Calculated properties

rhombohedral Fe2Co4PbSi (R-3m), (0001) plane strained biaxially by +1%, remaining dimensions unchanged by PBE => net spin moment 1.20 μB per atom
CoCd2 (Fddd) by PBEsol => theoretical density 9.251 g/cm3, ⟨dNN⟩ 2.621 Å, lattice parameter a 5.160 Å, unit cell dimension b 8.822 Å, unit-cell parameter c 17.90 Å, mean bond length between the Cd site and its 4 nearest neighbours 2.671 Å
CsCl-type ScAg by SevenNet-l3i5 (machine-learned potential) => compression modulus 70 GPa
HfZrSn2S8 (P3m1) by PBE+D3(BJ) => V/N 22.3 Å3/atom
tetragonal ordered Cd0.25Hg0.25Zn0.5Te (I-4) by HSE06@PBE => computed Eg (direct) 1.348 eV
tetragonal SrTiO3, applied [110]–[001] shear of +1.5% by rigid-ion Morse (force field) (remark: doubtful) => strain energy 1.067 meV/atom, shearing stress 1.890 GPa
monoclinic AgCrO2 (C2/m) by PBE => V/N 12.1 Å3/atom [lab value: AgCrO2 (R-3m): volume 11.90 Å³/atom (diffraction)]
tetragonal FeRu (P4/mmm), -0.5% uniaxial deformation along [100] by PBE (remark: doubtful; without LO-TO splitting) => maximum zone-center phonon frequency (no LO-TO splitting) 155 1/cm
tetragonal Ge2CO2 (I-4m2), (001) plane strained biaxially by +1% by PBE0@PBE => computed Eg (direct) 3.409 eV
orthorhombic W2Ta3 (Fmmm) by r2SCAN => lattice parameter a 3.225 Å, unit cell dimension b 4.632 Å, unit-cell parameter c 22.85 Å, theoretical density 17.72 g/cm3, ⟨dNN⟩ 2.751 Å, shortest W–X distance (X in the first shell) 2.691 Å
WS2, ultrathin sheet by r2SCAN => IP 5.89 eV
monoclinic Sn2Bi2Te5 (Cm) by PBEsol => mean bond length between the Sn site and its 6 nearest neighbours 3.130 Å
monoclinic Cu2VSiO5 (P21) by r2SCAN => computed lowest unoccupied minus highest occupied band energy on the Brillouin-zone sampling grid (can exceed the band gap, 0 if smaller than 0.1 eV) 0.00 eV
monoclinic Al3As2Sb (Cm), (001) plane strained biaxially by +2% by LDA => V/N 25.1 Å3/atom
hexagonal Zr2N2S (P63/mmc), -3% uniaxial deformation along [1-100] by HSE06@PBE => computed band gap 1.70 eV [lab value: Zr2N2S (P63/mmc): optical gap 2.9 eV (film, nanostructure, 99 nm, ellipsometry)]
hexagonal WPBr (P-6m2) by LDA => electronic density of states near the Fermi level (within about 0.2 eV) 0.805 states/eV per atom